First-principles data

compound	space group	case	experimental value	functional	remark	result
SnBaS₂	Pm	-	SnBaS2 (monoclinic, P21/c): Debye temperature = 198 K (powder, calorimetric, heat capacity)	GGA-PBEsol	-	transverse acoustic velocity vT in polycrystalline form 2.135 km s⁻¹; Debye temperature from elastic constants 235.6 K
lanthanum orthochromite (LaCrO₃)	R3̄c	-	-	GGA-PBEsol	not the ground state; without LO-TO splitting	highest Γ-point phonon frequency 694 cm-1
Sn₂Se	P6₃/mmc	-	-	HISS	-	V/N 26.1 Å³/atom
KCoSe2	R-3m	-	-	HSE	-	V/N 21.2 Å³/atom
AgScS₂	P3m1	-	-	SOGGA	-	hole effective mass (harmonic mean over directions) 0.430 m_e
Ga₃BNP₃	Cm	with the lattice vectors of Ga₃BNAs₃	-	r²SCAN	-	mean nearest-neighbor separation 2.052 Å; average first-shell bond length around the P site 2.309 Å
Zr₃S₄Te₂	P3m1	(0001) in-plane biaxial strain of -2%	-	HSE06+D3(BJ)	-	calculated electronic band gap 0.00 eV
gallium orthovanadate (GaVO₄)	Cmcm	with the lattice vectors of AlVO₄	-	r²SCAN	-	calculated direct band gap 3.639 eV